{"compound": "molybdenum rhenium sulfide MoReS4", "space_group": "No. 8", "system": "2D slab, N = 2 layers", "method": "optB88-vdW", "work function [eV]": 4.7}
{"compound": "Mg3BN3", "space_group": "No. 194", "system": "Zn at the B position, substituted fraction x = 1/8", "method": "PET-OMat-S (machine-learned potential)", "energy of substitution [eV]": 3.4}
{"compound": "Y3NbO7", "space_group": "Cmcm", "method": "SCAN", "computed band gap [eV]": 3.2}
{"compound": "Hf2ZrSe5Te", "system": "2D slab", "method": "LDA", "EA [eV]": 5.3}
{"compound": "TaMoS2Se2", "space_group": "No. 156", "system": "Cl at the S position (next to 3 Mo), 25% Cl-doped, under -1.5% (0001) epitaxial strain", "method": "PBE+D3(BJ)", "remark": "doubtful", "cell parameter along the c axis [Å]": 12.44}
{"compound": "WTiS4", "space_group": "Imma", "method": "r2SCAN+D3(BJ)", "mean atomic volume [Å3/atom]": 18}
{"compound": "lanthanum yttrium scandium oxide La2YScO6", "space_group": "No. 38", "system": "neutral Sc self-interstitial, 30-atom host supercell", "method": "PBEsol", "highest spin moment of any atom [μ_B]": 0.383}
{"compound": "zirconium tin sulfide ZrSnS4", "space_group": "No. 10", "system": "2D slab, N = 3 layers", "method": "rVV10", "ionization potential (IP) [eV]": 6.7}
{"compound": "ZnGeN2", "space_group": "R3m", "system": "V substituting for Ge, 1 in 7", "method": "PBEsol", "a [Å]": 3.192, "cell parameter along the c axis [Å]": 15.65, "average bond length at the dopant site (4 nearest neighbors) [Å]": 1.919, "relative change in volume per atom [%]": -0.133}
{"compound": "tantalum nitride TaN", "system": "(10-10) slab, thickness ~8 Å, Nb replacing the outermost Ta atoms", "method": "PBEsol", "work function [eV]": 4.1}
{"compound": "GeCrTe3", "space_group": "R-3", "system": "sheet, 1 layer", "method": "LDA", "conduction-band effective mass [m_e]": 0.68}
{"compound": "PtCu2", "space_group": "P-3m1", "system": "(11-20) surface, 5.4 Å film", "method": "PBE", "mean distance to the closest neighbouring atom [Å]": 2.506, "separation of the film's two opposite outermost atomic planes [Å]": 4.041, "minimum distance between any two atoms [Å]": 2.460}
{"compound": "LaGaSb2", "space_group": "C2221", "system": "(110) surface, 12.8 Å film", "method": "PBEsol", "surface energy γ [J/m²]": 1.0}
{"compound": "Pt2GeSi", "space_group": "No. 31", "system": "(1 0 0)-oriented surface, thickness t = 5.4 Å", "method": "PBE", "DOS near E_F (about ±0.2 eV) [states/eV per atom]": 0.455}
{"compound": "GeSiO4", "space_group": "No. 113", "method": "HSE06@PBE", "computed E_g (direct) [eV]": 4.817}
{"compound": "hexagonal-diamond Ge", "space_group": "P63/mmc", "system": "(10-11) surface, 10.7 Å film, hydrogen-capped", "method": "r²SCAN", "ionization potential (IP) [eV]": 4.5}
{"compound": "HfSnGe3SiN8", "space_group": "No. 6", "method": "AM05", "mean atomic volume [Å3/atom]": 13}
{"compound": "AlBNP", "space_group": "No. 187", "system": "Si at the Al position, substituted fraction x = 1/9", "method": "PBE+D3(BJ)", "a [Å]": 3.149, "cell parameter along the c axis [Å]": 6.336, "average bond length at the dopant site (3 nearest neighbors) [Å]": 1.709, "relative change in volume per atom [%]": -3.466}
{"compound": "yttrium hafnium zirconium oxide Y4HfZrO10", "space_group": "No. 38", "system": "Ca at the Y position (site 1 of 2), substituted fraction x = 1/8", "method": "PBE", "a [Å]": 10.90, "b [Å]": 4.132, "cell parameter along the c axis [Å]": 11.25, "average bond length at the dopant site (6 nearest neighbors) [Å]": 2.353, "relative change in volume per atom [%]": 0.485}
{"compound": "MnP-type NiSi", "space_group": "Pnma", "system": "(110) surface, 7.0 Å film", "method": "r2SCAN+rVV10", "DOS near E_F (about ±0.2 eV) [states/eV per atom]": 0.342}
{"compound": "In4Te2SeS", "space_group": "Pm", "system": "sheet, 1 layer", "method": "HSE06@PBE", "computed band gap [eV]": 2.1}
{"compound": "ThCr2Si2-type BaCo2As2", "system": "(1 0 1)-oriented surface, thickness t = 7.6 Å", "method": "PBE", "surface energy γ [J/m²]": 0.8}
{"compound": "zinc-blende ZnS", "space_group": "F-43m", "system": "(110) surface, 3.8 Å film", "expt.": "ionisation energy 7.5 eV ((110) face, photoemission)", "method": "HSE06", "ionization potential (IP) [eV]": 6.8}
{"compound": "Si2N2O", "space_group": "No. 36", "system": "neutral Si vacancy, 30-atom host supercell", "method": "PBEsol", "total spin moment m_s of the cell [μ_B]": 4, "highest spin moment of any atom [μ_B]": 0.603}
{"compound": "BiSbSeTe2", "space_group": "No. 160", "method": "r2SCAN+rVV10", "computed E_g (direct) [eV]": 0.345}
{"compound": "GaAlO3", "space_group": "R32", "method": "PBE", "mean atomic volume [Å3/atom]": 9}
{"compound": "AlOCl", "space_group": "No. 59", "system": "2D slab, N = 2 layers", "method": "PBE+D3(BJ)", "cleavage energy E_cl [J/m²]": 0.2}
{"compound": "WC-type TaC", "method": "PBE", "DOS near E_F (about ±0.4 eV) [states/eV per atom]": 0.720}
{"compound": "rock-salt ScS", "space_group": "Fm-3m", "system": "(110) surface, 3.6 Å film", "method": "PBE", "remark": "doubtful: it includes the strain energy of another functional's geometry", "surface energy γ [J/m²]": 1.0}
{"compound": "SnGeO4", "space_group": "No. 65", "system": "(1 0 0)-oriented surface, thickness t = 12.9 Å", "method": "TPSS", "computed band gap [eV]": 0.9}
{"compound": "lead chloride PbCl2", "space_group": "No. 225", "system": "(1 1 0)-oriented surface, thickness t = 9.8 Å", "method": "PBEsol", "surface energy γ [J/m²]": 0.2}
{"compound": "SiSn", "space_group": "Fm-3m", "method": "PBE", "a [Å]": 5.651, "ρ [g/cm3]": 5.404, "mean distance to the closest neighbouring atom [Å]": 2.825, "mean nearest-neighbour (NN) distance of tin for a coordination number of 6 [Å]": 2.825}